CdIn4Sb4S (R3m) / PBEsol / volume 33 Å³ per atom
WAl5 (R32), -2% biaxial strain in the (10-10) plane / LDA+SOC / density of states within about 0.2 eV of the Fermi level 0.245 states/eV per atom / energy relative to the unstrained cell 11.51 meV/atom / mean in-plane stress, positive in tension -6.258 GPa
ordered Sc$_2$Sn$_{0.5}$Ge$_{0.5}$Se (No. 10) / LDA / volume 20 Å³ per atom
Al$_3$PBi$_2$ (No. 123) / PET-MAD-S 1.6 (machine-learned potential) / volume 21 Å³ per atom
TiRhAgAl (No. 119) / LDA / density of states within about 0.2 eV of the Fermi level 0.822 states/eV per atom / mean Fermi velocity 2.542 10⁵ m/s
C12H30I4N2 (C2/m), at 1.5 GPa / PBEsol / static dielectric constant 7
Hf$_3$Ga$_2$ (No. 127), +3% biaxial strain in the (001) plane / mBEEF / density of states within about 0.2 eV of the Fermi level 0.872 states/eV per atom / mean in-plane stress, positive in tension 1.792 GPa
beta-molybdenum disilicide (No. 180), -3% uniaxial strain along [0001] / r2SCAN / volume 13 Å³ per atom [experiment: unstrained MoSi2 (I4/mmm): volume 13.42 Å³/atom (diffraction)]